monoclinic Cu2 In2 S1 Se3 in C2 was studied in HSE06, where its calculated band gap equals 0.8 eV. In experiments on CuInSe1.5S0.5 (alloy, I-42d), the band gap is 1.1 eV (film, 295 K, optical transmission).
α-Ta5Si3 in I4/mcm was studied in LDA, where its average volume per atom equals 15 A^3/atom. Experiment gives it a volume of 15.44 Å³/atom (diffraction).
Within PET-OMAD-S (machine-learned potential), cubic perovskite SrSnO3 is found to have an average volume per atom of 13 A^3/atom. When SrSnO3 (Pnma) is measured, the volume is 13.07 Å³/atom (diffraction).
orthorhombic S8 Ta1 Ti2 V1 in Cmm2 was studied in PBEsol, where its DOS near EF (about ±0.4 eV) equals 0.477 states/eV per atom, its spin polarization near the Fermi level equals 27.55 % and its maximum local spin moment equals 0.829 μ_B.
monoclinic C2 Ge3 Si4 Sn1 in Cm (-1% equibiaxial strain in (001)) was studied in r2SCAN, where its largest Si–ligand distance in the first coordination shell equals 2.063 Å and its lattice strain Δd/d0 of the (001) planes equals 0.580 %.
Within r2SCAN, wurtzite GaP is found to have a static dielectric constant κ of 11. As measured, GaP (cubic, F-43m) has a static permittivity of 11.1.
Within PBEsol, trigonal As1 Ga2 P1 in P3m1 (P3m1 configuration, 17% heteroatomic pairs) (remark: doubtful: it includes the strain energy of another functional's geometry) is found to have a ΔE relative to the P3m1 ordered structure (33% unlike pairs) of 0.034 meV per atom.
Within PBEsol, tetragonal Cu1 La2 Pd1 Sb4 in P-4m2 (+4.5% shear deformation between [110] and [001]) is found to have a DOS near EF (about ±0.2 eV) of 0.437 states/eV per atom, a strain energy Es of 4.753 meV per atom and a shear stress σs of 1.438 GPa.
hexagonal Cu1 Hf5 Sn3 in P63/mcm (at a pressure of 2 GPa) was studied in PBEsol, where its average volume per atom equals 20 A^3/atom.
trigonal Ga1 In2 P3 in P3m1 ([0001] axis strained uniaxially by -0.75%) was studied in HSE06@PBE, where its calculated lowest direct bandgap equals 1.335 eV.
trigonal F6 Li2 Sn1 in P-31m was studied in PBE, where its lowest zone-center optical phonon frequency (negative if imaginary) equals 164.9 cm⁻¹, its mean clamped-ion dielectric constant equals 2.247, its polarization-averaged long-wavelength refractive index equals 1.499 and its optical anisotropy Δn (ne − no) equals 0.005.
trigonal Al1 N3 Sc2 in P-3m1 ([1-100] axis strained uniaxially by +3%) was studied in PBEsol, where its strain energy Es equals 10.05 meV per atom and its axial stress under uniaxial loading (tensile positive) equals 10.31 GPa.
Within PBE, orthorhombic La1 Nb1 O6 Pb2 in Amm2 (-0.75% equibiaxial strain in (001)) is found to have an average volume per atom of 19 A^3/atom.
trigonal Cd7 S8 Zn1 in P3m1 was studied in HSE06@PBE, where its calculated band gap equals 2.2 eV.
Within WC, hexagonal Co1 Se1 in P63/mmc (at a pressure of 3 GPa) (remark: without LO-TO splitting) is found to have a highest-frequency Γ mode without LO–TO splitting of 222 cm⁻¹.
Within r2SCAN, monoclinic N1 O1 Ta1 in C2/m (-0.8% equibiaxial strain in (001)) (remark: doubtful) is found to have a mh* (harmonic average over directions) of 1.073 mₑ.